Compound, Space group, Case, Theory, Calculated band-gap energy [eV], measured
ordered PtS0.5Te0.5, -, "sheet, +1% uniaxial strain along a shortest lattice vector", WC, 0.00, -
Fe3Se4, C2/m, +1.6% biaxial strain in the (010) plane, GGA-PBE, 0.00, "unstrained Fe3Se4 (C2/m): band gap = 0 eV (metallic, no gap)"
Hf3TiO8, P-43m, -, PBE0, 5.86, -
ordered Sn0.5Ge0.5S, Pmn21, -, HSEsol, 1.22, -
ZnGaPS, R3m, -1.5% biaxial strain in the (0001) plane, GW (G0W0 from PBE), 2.64, -
AgCuPdBi, F-43m, -, GGA-PBEsol, 0.00, -
rutile HfO2, -, -, PBE0@PBE, 6.60, HfO2 (phase not stated): band gap = 5.5 eV (bulk)
SnGeO3, C2/m, "+1.5% biaxial strain in the (001) plane, other dimensions held", PBE0@PBE, 2.01, -
calcite-type ZnCO3, -, at 15 GPa, HSE06@PBE, 6.08, -
ZnO, -, +0.75% biaxial strain in the (0001) plane, HSE06@PBE, 2.58, "unstrained ZnO (wurtzite, P63mc): band gap = 3.2 eV"
InAl3O6, Pm, -, r²SCAN, 2.36, -
EuTe, Fm-3m, "+2% uniaxial strain along [111], other dimensions held", GGA-PBEsol, 0.00, "unstrained EuTe (Fm-3m): band gap = 2.0 eV (4f-5d, optical spectroscopy)"
Pb2HgSe3, Immm, -, GGA-PBE, 0.00, -
MgCl2, P42/mnm, -, HSE06@PBE, 6.18, MgCl2 (R-3m): band gap = 9.2 eV
LiOH, R3m, -1.5% uniaxial strain along [0001], GW (G0W0 from PBE), 7.77, -
TiGe, P63mc, on the lattice of SnGe, LDA, 0.45, -
BiNbSi2, P63mc, -, r²SCAN+D3(BJ), 0.00, -
ordered Cd0.5Hg0.5Te, P-4m2, -1% uniaxial strain along [100], GGA-PBEsol, 0.00, -
SnS2, -, sheet, GGA-PBE, 1.59, -
InGa2N3, P3m1, +4.5% shear strain between [11-20] and [0001], PW91, 0.40, -
ordered PbS0.2Te0.8, I4/mmm, "+2% biaxial strain in the (001) plane, other dimensions held", GGA-PBEsol, 0.42, -
InBN2, P3m1, on the lattice of GaBN2, r²SCANh, 2.72, -
InAlPBi, R3m, -3% biaxial strain in the (0001) plane, GGA-PBEsol, 0.00, -
NaCl, -, -, HSE06@PBE, 6.51, band gap = 9.0 eV
SrCd2F6, P-3m1, -, revPBE+D3(BJ), 3.69, -
CuMnSb, I-4m2, -, BLYP, 0.00, "CuMnSb (F-43m): band gap = 0 eV (a metal, no gap)"
Sn3S5Se, -, sheet, optB86b-vdW, 1.12, -
Ba2ZrTiO6, Amm2, -0.5% uniaxial strain along [100], GGA-PBE, 2.80, "unstrained Ba2ZrTiO6 (alloy, Pm-3m): band gap = 3.3 eV (diffuse reflectance)"
InGaAlAs3, Cm, -, PBE0@PBE, 1.94, -
ordered Ga1.5Al1.5Sb1.5As0.5Bi, Cm, at 1.5 GPa, HSE06, 0.85, -
Hf2V3N5, R-3m, -, optB88-vdW, 0.00, -
rhombohedral Al4C3, R-3m, -, GGA-PBE, 1.32, "band gap = 2.3 eV (single crystal, optical absorption)"